cubic GaAgFr$_{2}$F$_{6}$ (Fm$\bar{3}$m); GGA-PBEsol; static permittivity 10
monoclinic CdNa$_{2}$SSe (Cm); r²SCAN; static permittivity 11
tetragonal Sc$_{2}$Ba$_{2}$O$_{5}$ (P4/mmm); r²SCAN; static permittivity 26
K$_2$S$_4$SiZn (I$\bar{4}$, tetragonal); GGA-PBEsol; static permittivity 10
monoclinic ScAsSe$_{3}$ (P2$_{1}$/m); GGA-PBEsol (remark: doubtful); static permittivity 54
monoclinic Ta$_{2}$Ca$_{2}$O$_{7}$ (C2/m); r2SCAN+D3(BJ); static permittivity 9 [experimental value: Ta2Ca2O7 (monoclinic weberite polytype): static permittivity 22.6 (ceramic, microwave frequency, corrected for porosity)]
tetragonal AlInCaTe$_{4}$ (P4/nbm); GGA-PBEsol (remark: doubtful); static permittivity 16
orthorhombic CaF$_{2}$; GGA-PBEsol; static permittivity 12 [experimental value: CaF2 (fluorite, Fm-3m): static permittivity 6.61 (at radio frequency)]
cubic Sr$_{3}$NF$_{3}$ (Pm$\bar{3}$m); DFT-LDA (remark: doubtful); static permittivity 15
tetragonal TiZnN$_{2}$ (I$\bar{4}$2d), +2.25% shear strain between [001] and [100]; GGA-PBEsol; static permittivity 15
trigonal SnGe$_{2}$O$_{6}$ (P$\bar{3}$1m); r²SCAN; static permittivity 12
tetragonal AlGa$_{3}$P$_{4}$ (I$\bar{4}$2m); GGA-PBEsol; static permittivity 12
cubic BaNaAs (F$\bar{4}$3m); r²SCAN; static permittivity 10
RbNa2SbO4 (I-42m); r2SCAN+D3(BJ); static permittivity 6
Ba2SrS3 (P-3m1); GGA-PBEsol; static permittivity 14
Sr2SnO4 (Pbam); GGA-PBEsol; static permittivity 13
CsRb2GaF6 (P-1); r²SCAN; static permittivity 6
cubic Ca$_{4}$Na$_{4}$AsP$_{3}$ (P$\bar{4}$3m); r²SCAN; static permittivity 9
cubic ThCaF$_{6}$ (Fm$\bar{3}$m); GGA-PBEsol; static permittivity 5
K3Ta2SbO9 (P-3m1); r2SCAN+D3(BJ)-ATM; static permittivity 32
tetragonal CuSr$_{2}$LiO$_{4}$ (P4/mmm), on the lattice of LiSr2AgO4; r2SCAN+D4 (remark: doubtful); static permittivity 60
BaSiO3 (P212121); GGA-PBEsol; static permittivity 13 [experimental value: static permittivity 11.1 (polycrystal, 92.4% dense, Hakki-Coleman resonator)]
tetragonal AlIn$_{3}$P$_{4}$ (I$\bar{4}$2m), -2.4% biaxial strain in the (100) plane, other dimensions held; r²SCAN; static permittivity 11
BiO2 (C2/c), +3% uniaxial strain along [001], other dimensions held; GGA-PBEsol; static permittivity 31
La2Si2O7 (C2/m), on the lattice of La2Ti2O7; GGA-PBEsol; static permittivity 17
orthorhombic SiSO (I2$_{1}$2$_{1}$2$_{1}$); GAM; static permittivity 6
monoclinic Ga$_{2}$HgS$_{2}$Se$_{2}$ (C2), +3% shear strain between [100] and [010]; r²SCAN; static permittivity 12
KCN (Pmmn), +2.25% shear strain between [001] and [100]; r2SCAN+D3(BJ); static permittivity 4 [experimental value: unstrained KCN (Fm-3m): static permittivity 6.15 (298 K, at 2 MHz)]
trigonal LiCsTeCl$_{6}$ (P312); r2SCAN+D4; static permittivity 9
tetragonal BeMgGe$_{2}$P$_{4}$ (I$\bar{4}$), -2.4% biaxial strain in the (001) plane; r²SCAN; static permittivity 11
hexagonal AlNaSbH (P6$_{3}$mc); GGA-PBEsol; static permittivity 13
tetragonal Al$_{2}$MgTe$_{4}$ (P$\bar{4}$2m); GGA-PBEsol; static permittivity 10